Computed values

1. PbZrO3 [I4/m, #87], at p = 5 GPa: r2SCAN meta-GGA calculated electronic band gap 2.41 eV
2. Cu9Zn2Ge [P4/mmm, #123]: optB88-vdW calculated electronic band gap 0.00 eV
3. UIr [P21/c], +1.5% uniaxial strain along [010]: HSE06 hybrid DFT calculated electronic band gap 0.00 eV [observed: unstrained UIr (P21/c): band gap 0 eV (a metal, no gap)]
4. LaSO [Cmce, #64], -2.4% (010) biaxial strain: r2SCAN meta-GGA calculated electronic band gap 1.97 eV [observed: unstrained LaSO (Cmce): band gap 2.56 eV (powder, diffuse reflectance)]
5. Cd5OSe4 [I-4m2, #119]: DFT-LDA calculated electronic band gap 0.31 eV
6. Ba2YInAg2S2Se4 [C2/m, #12]: DFT (PBEsol) calculated electronic band gap 0.56 eV
7. VNbCo6 [P-6m2], on the lattice of VCrCo6: HISS calculated electronic band gap 0.00 eV
8. CuAl2O4 [Fd-3m], at 3 GPa: r2SCAN meta-GGA calculated electronic band gap 0.00 eV
9. OsS2Br12 [C2/m, #12]: rVV10 calculated electronic band gap 0.17 eV
10. Pb4Cd2TeSSe4 [C2, #5], +0.8% (100) biaxial strain: M06-SX calculated electronic band gap 0.99 eV
11. Na2K2ZnBi2 [R-3m, #166]: DFT (PBEsol) calculated electronic band gap 0.35 eV
12. Nb3Au2 [I4/mmm, #139]: HSE06 hybrid DFT calculated electronic band gap 0.00 eV
13. Pb3S4 [Pbam, #55]: B3PW91 calculated electronic band gap 0.88 eV
14. Sr2Li2CoO2Se2 [I4/mmm]: HSE06 hybrid DFT calculated electronic band gap 0.00 eV
15. Pd3Al [Pm-3m, #221]: rSCAN calculated electronic band gap 0.00 eV
16. CoNi3Fe4 [R3m, #160]: DFT (PBEsol) calculated electronic band gap 0.00 eV